Li3Sb in Fm-3m, +0.8% biaxial strain in the (001) plane / HSE06@PBE / theoretical Eg 1.14 eV [experimental value: unstrained Li3Sb (β, Fm-3m): band gap = 1.25 eV]
trigonal Pt2Ga3 intermetallic in P-3m1, +1.5% biaxial strain in the (0001) plane, other dimensions held / PBEsol / mean NN distance 2.542 Å / smallest first-neighbour distance of gallium 2.521 Å / longest Ga–neighbour distance in the first coordination sphere 3.105 Å
antifluorite Na2S in Fm-3m, -2% biaxial strain in the (001) plane / PBEsol / bulk modulus B 33 GPa [experimental value: unstrained Na2S (antifluorite, Fm-3m): bulk modulus = 49.4 GPa]
TiCuAl2 in P4/mmm / r²SCAN / direction-averaged ρλ 13.09 10⁻¹⁶ Ω m² / ρλ figure of merit for basal-plane transport 15.33 10⁻¹⁶ Ω m² / (ρλ)_c 10.12 10⁻¹⁶ Ω m² / Poisson's ratio (Hill) 0.229 / aggregate compressional wave velocity VP 7.096 km/s / S-wave velocity of the polycrystalline material 4.206 km/s
hawleyite (CdS) / PBEsol / directionally averaged lattice thermal conductivity κL at 300 K 14.90 W/mK / average lattice thermal conductivity of the isotopically pure crystal at 300 K 15.68 W/mK [experimental value: CdS (hexagonal, P63mc): thermal conductivity = 15.9 W/(m K) (single crystal, 298 K)]
cubic ordered Nb0.5Ta0.5Mo in Fm-3m / PET-OMAD-S (machine-learned potential) / average volume per atom 16.3 A^3/atom
Rb6Te2Se in Immm / LDA / CBM effective mass 0.28 m0
2H-ZnS, -0.8% biaxial strain in the (0001) plane / PBEsol (remark: without LO-TO splitting) / ω_max(Γ) 341 cm⁻¹ [experimental value: unstrained ZnS (F-43m): highest zone-centre phonon = 277.5 cm⁻¹ (16 K, Raman scattering)]
B1 LiCl, +2.4% biaxial strain in the (001) plane / PET-OMat-S (machine-learned potential) / average volume per atom 17.5 A^3/atom [experimental value: unstrained LiCl (Fm-3m): volume = 17.00 Å³/atom (diffraction)]
orthorhombic tungsten titanium carbide (WTiC2) in Pmm2 / revPBE / density of states N(E) averaged over approximately EF ± 0.2 eV 0.819 states/eV per atom / ⟨vF⟩ 2.662 10⁵ m/s
tetragonal NbAl2Ir intermetallic in P4/mmm / PBEsol / θD from elastic constants 383.0 K
trigonal niobium boride (Nb2B) in P-3m1 / BLYP / density of states N(E) averaged over approximately EF ± 0.2 eV 0.727 states/eV per atom
tetragonal ordered CaTe0.5Se0.5 in P4/mmm / PET-OMAD-S (machine-learned potential) / bulk modulus B 47 GPa
half-Heusler PtHfGe, +2.4% uniaxial strain along [001], other dimensions held / PBE / reciprocal of the direction-averaged inverse hole effective mass 0.298 m0
B2 RuSc / r²SCAN / density of states N(E) averaged over approximately EF ± 0.2 eV 0.796 states/eV per atom / ⟨vF⟩ 5.887 10⁵ m/s / ħω_p (directional average) 7.606 eV / direction-averaged ρλ 6.510 10⁻¹⁶ Ω m²
t-VLaO4 / PET-OMAD-S (machine-learned potential) / average volume per atom 15.5 A^3/atom [experimental value: VLaO4 (P21/c): volume = 13.90 Å³/atom (293 K, diffraction)]
rhombohedral LiAsO3 in R-3c / SevenNet-l3i5+D3(BJ) (machine-learned potential) / GH 23.74 GPa / aggregate Young's modulus Y (VRH) 60.41 GPa / C11 113.5 GPa / C12 52.57 GPa / C13 2.60 GPa / C33 78.34 GPa
zincblende BP, +2.4% biaxial strain in the (001) plane, other dimensions held / GW (G0W0@PBE) / theoretical minimum direct band gap 4.032 eV [experimental value: BP (F-43m): smallest direct gap = 4.25 eV (film, photo- and electroreflectance)]
cubic Sc3BTl in Pm-3m / LAK / density of states N(E) averaged over approximately EF ± 0.2 eV 0.823 states/eV per atom
trigonal ordered Mg0.5Hg0.5Se in P3m1 / HSE06@PBE / theoretical minimum direct band gap 1.091 eV
Nowotny–Juza ZnLiAs, -1% biaxial strain in the (001) plane / TPSS / strain energy per atom 2.594 meV per atom / mean in-plane stress σ∥ (positive = tensile) -1.218 GPa
CuPt-ordered In0.5Al0.5P / PBEsol / reciprocal of the direction-averaged inverse hole effective mass 0.250 m0
trigonal titanium molybdenum nitride (TiMoN) in P3m1, on the lattice of TiMoC / PBE / theoretical Eg 0.00 eV
trigonal Al2GaNP2 in P3m1, -1.5% biaxial strain in the (0001) plane / PBEsol / strain energy per atom 5.136 meV per atom / mean in-plane stress σ∥ (positive = tensile) -3.279 GPa
tetragonal NbCoCuAl intermetallic in P4mm / PW91 / ρλ figure of merit for basal-plane transport 8.822 10⁻¹⁶ Ω m² / (ρλ)_c 26.82 10⁻¹⁶ Ω m²
orthorhombic B3PN2 in Imm2 / PET-OMAD-S (machine-learned potential) / average volume per atom 7.6 A^3/atom
AgAl in I41/amd / r²SCAN / average volume per atom 16.5 A^3/atom [experimental value: AgAl (R-3m): volume = 17.18 Å³/atom (diffraction)]
F2Pb in Fm-3m / PBEsol / theoretical minimum direct band gap 4.454 eV [experimental value: band gap = 5.84 eV (298 K, reflectance)]
hcp Cd / PBEsol / volumetric mass density 8.986 g/cm³ / mean NN distance 2.997 Å / lattice parameter a 2.997 Å / c-axis lattice parameter 5.343 Å / average of the 12 shortest interatomic distances from the Cd site 3.090 Å [experimental value: density = 8.65 g/cm³ (distorted hexagonal), a = 2.98 Å]
NiAs-type ScTe, -2.4% uniaxial strain along [0001] / PBEsol / electrical resistivity at 300 K 45.9 μΩ-cm
tetragonal ordered In0.5Ga0.5N in P-4m2 / PBEsol / C33 220.3 GPa / C44 104.4 GPa / Poisson's ratio (Hill) 0.301 / theoretical Vickers hardness (Hv, empirical model) 11.07 GPa / aggregate compressional wave velocity VP 6.220 km/s / S-wave velocity of the polycrystalline material 3.321 km/s
Ba7Sr in Fm-3m / r²SCAN / volumetric mass density 3.322 g/cm³ / mean NN distance 4.525 Å / lattice parameter a 12.80 Å / mean bond length at the Sr site for 12-fold coordination 4.525 Å / mean bond length at the Ba site for 12-fold coordination 4.525 Å